Calculated properties

Task: estimate the r2SCAN result for the Cr-Pt-Pd-Ni compound Cr2PtPdNi2 in P4/mmm (remark: not the ground state; doubtful).
Answer: electronic DOS in a window of about ±0.2 eV centered on the Fermi energy 0.974 states/eV per atom, isotropic shear modulus μ (Hill approximation) 102.8 GPa, Hill Young's modulus EH 271.0 GPa, elastic tensor component C11 448.1 GPa, elastic tensor component C12 111.8 GPa and elastic tensor component C13 200.4 GPa

Q: What does PBE0 give for Ba2ScTaO6 in P4/mmm (-0.5% uniaxial strain along [001])?
A: The calculated energy band gap is 3.10 eV.
In the lab, unstrained Ba2ScTaO6 (Fm-3m) shows a band gap of 4.66 eV (powder, diffuse reflectance).

Q: What does PBEsol give for Ti2TaCu6 in P6/mmm (at 1.5 GPa)?
A: The electronic DOS in a window of about ±0.2 eV centered on the Fermi energy is 0.494 states/eV per atom.

Task: estimate the vdW-DF-cx result for the Ni-Au-Sn compound Ni3AuSn2 in P3m1 (remark: doubtful: it includes the strain energy of another functional's geometry).
Answer: E_f -0.07 eV per atom